{"formula": "Au4Co3IrTe8", "sg": "R-3m, No. 166", "xc": "r2SCAN+rVV10", "volume [Å³ per atom]": 24.8}
{"formula": "Na2MgGeS4", "sg": "I-42m", "xc": "DFT-PBEsol", "volume [Å³ per atom]": 20.1}
{"formula": "C20H13Br2P", "sg": "P-1, No. 2", "xc": "PET-OMat-S+D3(BJ) (machine-learned potential)", "volume [Å³ per atom]": 11.5, "observed": "volume 11.92 Å³/atom (170 K, diffraction)"}
{"formula": "Cd2HgS2Te", "sg": "Imm2, No. 44", "xc": "Stillinger-Weber (force field)", "volume [Å³ per atom]": 27.5}
{"formula": "CTi2", "sg": "P-3m1, No. 164", "xc": "AM05", "volume [Å³ per atom]": 12.9}
{"formula": "TiSe3", "sg": "Cmcm", "case": "at 1 GPa", "xc": "r2SCAN+D3(BJ)", "volume [Å³ per atom]": 21.3}
{"formula": "V4NbCN4", "sg": "R3m, No. 160", "xc": "GFN1-xTB (tight binding)", "volume [Å³ per atom]": 8.1}
{"formula": "SnIBr2", "sg": "C2/m, No. 12", "case": "-1% biaxial strain in the (001) plane", "xc": "r2SCAN+D3(BJ)", "volume [Å³ per atom]": 42.2}
{"formula": "Pb4HgTe5", "sg": "C2/m, No. 12", "xc": "DFT (r2SCAN)", "volume [Å³ per atom]": 33.7}
{"formula": "GeSe2", "sg": "P3121", "xc": "hybrid DFT (HSE06)", "volume [Å³ per atom]": 27.5}
{"formula": "Pt2Ag", "sg": "I4/mmm, No. 139", "xc": "DFT (r2SCAN)", "volume [Å³ per atom]": 15.9}
{"formula": "MgLa2SiO6", "sg": "R-3, No. 148", "xc": "hybrid DFT (HSE06)", "volume [Å³ per atom]": 11.0}
{"formula": "BaSrNiSbO6", "sg": "F-43m, No. 216", "xc": "PET-MAD-S 1.6 (machine-learned potential)", "volume [Å³ per atom]": 12.5}
{"formula": "nickel chloride (NiCl2)", "sg": "P2_1/c, No. 14", "xc": "r2SCAN+rVV10", "volume [Å³ per atom]": 20.0, "observed": "NiCl2 (R-3m): volume 20.31 Å³/atom (diffraction)"}
{"formula": "BiAsS3", "sg": "R3m, No. 160", "xc": "DFT (LDA)", "volume [Å³ per atom]": 21.7}
{"formula": "Hf3AuN", "sg": "Pm-3m, No. 221", "case": "-1% biaxial strain in the (110) plane", "xc": "r2SCAN+D3(BJ)-ATM", "volume [Å³ per atom]": 16.6}